| Compound | Space group | Case | Theory | Remark | Result | observed |
|---|---|---|---|---|---|---|
| triclinic SnPb2O4 | P1 | +4.5% equibiaxial strain in (001), other strain components zero | TASK | - | computed band gap 2.54 eV | - |
| tetragonal ZrTa2W3 | P4/mmm | - | HSE03 | - | computed band gap 0.00 eV | - |
| trigonal Ta2Nb2CN | P3m1 | -1% equibiaxial strain in (11-20) | HSE06 | - | computed band gap 0.00 eV | - |
| tetragonal B3N2P | I-4m2 | - | HSE06 | - | computed smallest direct gap 2.718 eV | - |
| trigonal TiAs2O6F2 | P-3 | - | SevenNet-l3i5+D3(BJ) (machine-learned potential) | - | volume 14.4 Å³/atom | - |
| monoclinic Cs3RbLi2P2 | Pm | uniaxial strain ε = +3% along [100] | PET-OMAD-S (machine-learned potential) | - | energy relative to the unstrained cell 1.170 meV/atom; uniaxial stress, positive in tension 0.358 GPa | - |
| cubic TiAgZn2 | Fm-3m | constrained to the ZrAgZn2 lattice | r2SCAN | - | mean distance to the nearest neighbour 2.783 Å; mean distance from the Ti site to its 8 nearest neighbours 2.783 Å | - |
| Sb4Se3 | R-3m | -2% uniaxial strain along [1-100] | MACE-MPA-0+D3(BJ) (machine-learned potential) | without LO-TO splitting | highest zone-center phonon frequency 178 cm-1 | - |
| rhombohedral Zr2BiSb | R3m | uniaxial strain ε = -2.25% along [0001] | HSE06 | - | volume 25.3 Å³/atom | - |
| Ga2Te3 | Cc | - | r2SCAN | - | formation energy -0.39 eV/atom | Ga2Te3 (α, F-43m): formation enthalpy -239 kJ/mol, or -0.495 eV/atom |
| ZnCu3O4 | Pmm2 | - | rVV10 | doubtful | shear modulus (Hill average) 24.83 GPa; Young's modulus (Hill average) 67.77 GPa; Poisson's ratio (Hill average) 0.364 | - |
| monoclinic CdSbO2F | P21/m | - | LDA | doubtful: it includes the strain energy of another functional's geometry | formation energy -1.77 eV/atom | - |
| cubic Mg2ScCu | F-43m | - | HSE06 | - | elastic constant C44 51.04 GPa; Poisson's ratio (Hill average) 0.257; longitudinal speed of sound in a polycrystal 5.417 km/s; transverse speed of sound in a polycrystal 3.097 km/s; elastic Debye temperature 384.1 K | - |
| hexagonal Cd2CoSn | P63/mmc | - | HSE06 | - | lowest optical phonon at the zone centre (negative if imaginary) 65.69 cm⁻¹ | - |
| tetragonal Pb2SeTe | P4/nmm | - | PBEsol | - | computed band gap 0.26 eV | PbSe0.5Te0.5 (alloy, Fm-3m): band gap 0.3 eV (300 K, optical gap) |
| tetragonal TiCu3In4 | P4/mmm | - | HSE06 | - | computed band gap 0.00 eV | - |
| Al2Se2Te | I41md | -4.5% uniaxial strain along [100] | PBEsol | - | energy relative to the unstrained cell 9.833 meV/atom; uniaxial stress, positive in tension -2.577 GPa | - |
| tetragonal MgPt2Zn | P4/mmm | - | r2SCAN | - | density of states within about 0.2 eV of the Fermi level 0.226 states/eV per atom; Drude plasma energy (mean over directions) 6.597 eV; Drude plasma energy (in the basal plane) 6.056 eV; Drude plasma energy (along c) 7.563 eV; resistivity times mean free path, ρλ (mean over directions) 12.37 10⁻¹⁶ Ω m²; resistivity times mean free path, ρλ (in the basal plane) 14.24 10⁻¹⁶ Ω m² | - |
| tetragonal HfSnO4 | I41/amd | - | r2SCAN | - | computed band gap 3.15 eV | - |
| HfZrAg | P4/nmm | - | r2SCAN | without LO-TO splitting | highest zone-center phonon frequency 180 cm-1 | - |
| BaAl2Se4 | I4/m | - | SCAN | doubtful: it includes the strain energy of another functional's geometry | formation energy -1.44 eV/atom | - |
| WPt4Al3 | P4/mmm | - | EAM (force field) | doubtful: it relaxed to a cell whose proportions differ from the given one's by over 8% | bulk modulus 181 GPa | - |
| orthorhombic Sc3AlN4 | Cmmm | -1.5% equibiaxial strain in (001) | r2SCAN | - | energy relative to the unstrained cell 8.138 meV/atom; mean in-plane stress, positive in tension -7.927 GPa | - |
| PtSiS | Pca21 | - | r2SCAN | - | volume 16.3 Å³/atom | - |